hybrid DFT (HSE06) predicts that Hg2Zn3Se4Te [R3m, rhombohedral] (+0.5% biaxial strain in the (0001) plane) has an average volume per atom of 27.0 Å3/atom. r²SCAN+D3(BJ)-ATM gives CsScS2 [P6_3/mmc, hexagonal] (at 3 GPa) an average volume per atom of 24.3 Å3/atom. mBEEF gives La6Sb3Se2S [C2/m, monoclinic] an average volume per atom of 31.1 Å3/atom. r²SCAN+rVV10+SOC gives BaSi6N8O [Imm2, orthorhombic] (-3.6% biaxial strain in the (001) plane) an average volume per atom of 11.2 Å3/atom. HSE12 gives YZr2Al [P4/mmm] an average volume per atom of 22.6 Å3/atom. WC predicts that BaY3Pd [Pm-3m, cubic] has an average volume per atom of 33.8 Å3/atom. DFT-LDA gives Au4ZrS4 [I-42m, tetragonal] an average volume per atom of 21.2 Å3/atom. When ZnV2O6 (C2) at ambient pressure is measured, the volume is 11.07 Å³/atom (diffraction). DFT (PBEsol) predicts that ZnV2O6 [Amm2, orthorhombic] (at 8 GPa) has an average volume per atom of 13.4 Å3/atom. DFT (r2SCAN) predicts that GeSi2 [Imm2, orthorhombic] has an average volume per atom of 20.9 Å3/atom. PET-MAD-S 1.6 (machine-learned potential) predicts that Pt2AgAu [P2/m, monoclinic] (+2% biaxial strain in the (001) plane) has an average volume per atom of 16.5 Å3/atom. DFT-LDA gives In4Se3 [R-3m, rhombohedral] an average volume per atom of 24.7 Å3/atom. SCAN predicts that PtPdAgIn [Pmmm, orthorhombic] has an average volume per atom of 16.3 Å3/atom. PET-OMat-S (machine-learned potential) predicts that MoSi2C3 [P3m1, trigonal] has an average volume per atom of 11.2 Å3/atom. r²SCAN-L predicts that In2GaAs2Sb [P1] has an average volume per atom of 28.8 Å3/atom. rVV10 predicts that HfTaPtSe6 [P3m1, trigonal] has an average volume per atom of 23.8 Å3/atom. PET-MAD-S 1.6 (machine-learned potential) gives Rb3TeF [Pm-3m, cubic] an average volume per atom of 33.4 Å3/atom.